## monoclinic Zr<sub>2</sub>SnSSe<sub>5</sub> [Cm, no. 8], +1.6% (001) biaxial strain
r2SCANh results
calculated minimum direct band gap: 0.979 eV

## rhombohedral ordered ZnS<sub>0.5</sub>Te<sub>0.5</sub> [R3m, no. 160]
optPBE-vdW results
calculated minimum direct band gap: 0.200 eV

## monoclinic Cs<sub>3</sub>RhF<sub>6</sub> [C2/m, no. 12], -1% uniaxial deformation along [010]
mBJ results
calculated minimum direct band gap: 3.892 eV

## trigonal CaAg<sub>2</sub>S<sub>2</sub> [P-3m1, no. 164], at a pressure of 20 GPa
evGW@r2SCAN results
calculated minimum direct band gap: 2.346 eV
median optical transition energy E<sub>med</sub>: 6.895 eV

## orthorhombic ordered K<sub>3</sub>OCl<sub>0.5</sub>Br<sub>0.5</sub> [Cmmm, no. 65]
HSE06 results
calculated minimum direct band gap: 2.241 eV

## tetragonal Zn<sub>2</sub>SnSe<sub>4</sub> [I-42m, no. 121]
GW (G₀W₀@HSE06) results
calculated minimum direct band gap: 2.178 eV

## orthorhombic CBr<sub>4</sub>N<sub>2</sub>S<sub>3</sub> [Pna2<sub>1</sub>, no. 33], at a pressure of 1 GPa
HSE06+D3(BJ) results
calculated minimum direct band gap: 2.209 eV

## monoclinic C<sub>6</sub>H<sub>4</sub>BCl<sub>3</sub>N<sub>2</sub>Se [C2/m, no. 12]
HISS results
calculated minimum direct band gap: 2.585 eV
harmonic average of the effective mass of holes over crystal directions: 2.130 m_e

## monoclinic C<sub>8</sub>H<sub>8</sub>BrNO<sub>2</sub> [P2<sub>1</sub>, no. 4], [100]–[010] shear strain: +4.5%
DD-r2SCANH results
calculated minimum direct band gap: 5.099 eV

## monoclinic Cd<sub>2</sub>SnSe<sub>3</sub>S [Cm, no. 8]
r2SCAN results
calculated minimum direct band gap: 1.603 eV

## monoclinic GeCu<sub>2</sub>O<sub>4</sub> [C2/c, no. 15]
r2SCAN results
calculated minimum direct band gap: 1.481 eV

## monoclinic ordered Si<sub>1.5</sub>Ge<sub>0.5</sub>C<sub>3</sub> [Cm, no. 8], +1.2% uniaxial deformation along [100]
WC results
calculated minimum direct band gap: 0.862 eV

## triclinic C<sub>10</sub>H<sub>8</sub>Br<sub>2</sub>F<sub>2</sub>Sb<sub>2</sub>Pt [P-1, no. 2], +2% (100) biaxial strain
sX-LDA results
calculated minimum direct band gap: 0.817 eV

## trigonal Ti<sub>3</sub>Si<sub>5</sub>C<sub>8</sub> [P3m1, no. 156]
HSE06 results
calculated minimum direct band gap: 1.460 eV

## rhombohedral Ba<sub>3</sub>ZnS<sub>4</sub> [R-3c, no. 167]
HSE06 results
calculated minimum direct band gap: 3.040 eV
harmonic average of the effective mass of holes over crystal directions: 0.667 m_e

## tetragonal Bi<sub>2</sub>OS<sub>2</sub> [P4/nmm, no. 129], at a pressure of 2 GPa
HSE06+D3 results
calculated minimum direct band gap: 1.226 eV
experimental value: Bi2OS2 (P4/nmm): optical gap 0.99 eV (from a Tauc plot that assumes a direct transition, at an unstated temperature, by diffuse reflectance, on a powder)

## trigonal CuGaP<sub>2</sub>Se<sub>6</sub> [P-31c, no. 163], at the lattice parameters of AgGaP<sub>2</sub>Se<sub>6</sub>
evGW@r2SCAN results
calculated minimum direct band gap: 1.199 eV

## monoclinic C<sub>4</sub>H<sub>4</sub>N<sub>8</sub>O<sub>2</sub> [P2<sub>1</sub>/c, no. 14], -2.4% uniaxial deformation along [001]
LDA results
calculated minimum direct band gap: 2.305 eV

## monoclinic ordered Zn<sub>0.375</sub>Hg<sub>0.625</sub>S [Pm, no. 6]
HSE06 results
calculated minimum direct band gap: 1.213 eV

## B4P3As [I-42m]
HSE06 results
calculated minimum direct band gap: 2.062 eV

## C4H6Cl10Sn4 [P-1]
MGGAC results
calculated minimum direct band gap: 3.852 eV

## N [Cmcm], at 1.5 GPa
HSE06+D3 results
calculated minimum direct band gap: 9.166 eV
harmonic average of the effective mass of holes over crystal directions: 4.229 m_e
experimental value: N2 (Pa-3): optical gap 8.5 eV (film, 6 K, VUV absorption)

## orthorhombic cyanogen [Pbca, no. 61], +2% (001) biaxial strain
HSE06+D3 results
calculated minimum direct band gap: 6.275 eV

## rhombohedral ordered Ga<sub>0.2</sub>Al<sub>0.8</sub>P<sub>0.2</sub>Sb<sub>0.8</sub> [R3m, no. 160]
HLE16 results
calculated minimum direct band gap: 0.609 eV

## orthorhombic La<sub>3</sub>NbO<sub>7</sub> [Pnma, no. 62], +2.4% (100) biaxial strain
r2SCAN results
calculated minimum direct band gap: 3.521 eV

## monoclinic zirconium trisulfide [P2<sub>1</sub>/m, no. 11], -0.75% uniaxial deformation along [001]
HSE06+D3 results
calculated minimum direct band gap: 2.052 eV
strain energy: 0.171 meV per atom
longitudinal stress in uniaxial tension (+) or compression (−): -0.223 GPa
experimental value: unstrained ZrS3 (ZrSe3 type, P21/m): smallest direct gap 2.57 eV (single crystal, E perpendicular to b, optical absorption)

## RbInAsH [P63mc]
HSE06 results
calculated minimum direct band gap: 1.505 eV
isotropic shear modulus μ (Hill approximation): 19.09 GPa
E<sub>VRH</sub>: 47.00 GPa
elastic tensor component C<sub>11</sub>: 67.15 GPa
elastic tensor component C<sub>12</sub>: 24.46 GPa
elastic tensor component C<sub>13</sub>: 14.36 GPa

## AlBiTe [Pnma], on the lattice of InBiTe
M06-2X results
calculated minimum direct band gap: 3.150 eV

## rhombohedral Sc<sub>2</sub>PbZrO<sub>6</sub> [R3, no. 146]
QSGW results
calculated minimum direct band gap: 5.327 eV
median optical transition energy E<sub>med</sub>: 9.228 eV

## orthorhombic OsGa<sub>2</sub> [Fddd, no. 70]
r2SCAN results
calculated minimum direct band gap: 1.067 eV

## trigonal NiTl<sub>2</sub>F<sub>6</sub> [P-3m1, no. 164], at the lattice parameters of PdTl<sub>2</sub>F<sub>6</sub>
LAK results
calculated minimum direct band gap: 1.681 eV

## rhombohedral lanthanum aluminate, +2% biaxial strain in (10-10), no Poisson relaxation
CAM-B3LYP results
calculated minimum direct band gap: 8.773 eV
experimental value: unstrained LaAlO3 (perovskite, R-3c): band gap 5.6 eV